DFT results

- tetragonal ScZrCN in P4/nmm: r²SCAN calculated band gap 0.00 eV
- orthorhombic hafnium tin oxide HfSnO4 in Cmmm: HSE calculated band gap 4.17 eV
- monoclinic Cs4GeO4 in C2/c: B3LYP calculated band gap 4.17 eV
- orthorhombic intermetallic Th2Co2Tl in Pmmn: r2SCAN+rVV10 calculated band gap 0.00 eV
- Sr2PdAu in P21/m: r²SCAN calculated band gap 0.00 eV
- Ca2AsI in R-3m: HSE calculated band gap 2.18 eV
- orthorhombic barium palladium telluride Ba4PdTe5 in Immm: r2SCAN+rVV10 calculated band gap 0.00 eV
- CoAl3O6 in R3: HSE calculated band gap 4.77 eV
- cubic HfTe3O8 in Ia-3: PBE0 calculated band gap 6.05 eV
- rhombohedral LaGaO3 in R-3c: r²SCAN calculated band gap 4.44 eV [measured: LaGaO3 (Pnma): band gap = 4.4 eV]
- spinel zinc gallate in Fd-3m: evGW0 calculated band gap 5.30 eV
- Rb5Tl2Pb2F11 in I4/mmm: r²SCAN calculated band gap 3.35 eV
- trigonal Sc2O2Se in P-3m1: an optimally tuned hybrid with spin-orbit coupling calculated band gap 2.47 eV
- monoclinic rubidium tin fluoride RbSn2F5 in P21/m: HSE calculated band gap 4.17 eV
- rhombohedral lutetium oxyfluoride in R-3m: HSE calculated band gap 6.43 eV
- tetragonal silver telluride AgTe3 in P4/mmm: r2SCAN+rVV10 calculated band gap 0.00 eV [measured: AgTe3 (phase not stated): band gap = 0 eV (a metal, no gap)]
- U in Fm-3m, no spin: GGA-PBE calculated band gap 0.00 eV [measured: U (orthorhombic, Cmcm): band gap = 0 eV (a metal, no gap)]
- trigonal zinc nickel fluoride ZnNiF6 in P312: HSE calculated band gap 3.92 eV
- 1T-PtSe2 in P-3m1: HSE calculated band gap 0.17 eV [measured: PtSe2 (1T, P-3m1): band gap = 0.62 eV (film, bilayer, scanning tunneling spectroscopy)]
- trigonal rubidium radium hydride Rb3RaH5 in P-3m1: r²SCAN calculated band gap 2.15 eV
- InGeI3 in Pna21: HSE calculated band gap 2.13 eV
- xenotime-type lutetium orthophosphate: r²SCAN calculated band gap 6.87 eV [measured: optical gap = 8.6 eV (host exciton creation energy)]
- K4ZnP2 in R-3m: r2SCAN+rVV10 calculated band gap 1.33 eV
- orthorhombic yttrium hafnium sulfide Y2HfS5 in Pnma: r²SCAN calculated band gap 1.55 eV
- tetragonal thorium nickel carbide Th2NiC2 in I4/mmm: HSE calculated band gap 0.00 eV
- hexagonal potassium thorium silicide KTh2Si6 in P6/mmm: GGA-PBE calculated band gap 0.00 eV
- trigonal Sr2H3I in P-3m1: r²SCAN calculated band gap 2.65 eV
- tetragonal cesium tetrabromopalladate(II) in I4/mmm: HSE calculated band gap 2.86 eV
- rhombohedral BaMg2(SO4)3 in R-3c: HSE calculated band gap 7.26 eV
- Ni4Bi3Sb in Pmm2: r²SCAN calculated band gap 0.00 eV
- orthorhombic barium copper telluride BaCu2Te2 in Pnma: HSE calculated band gap 1.23 eV
- tetragonal silver copper zinc bromide AgCuZnBr4 in I-4: r²SCAN calculated band gap 1.58 eV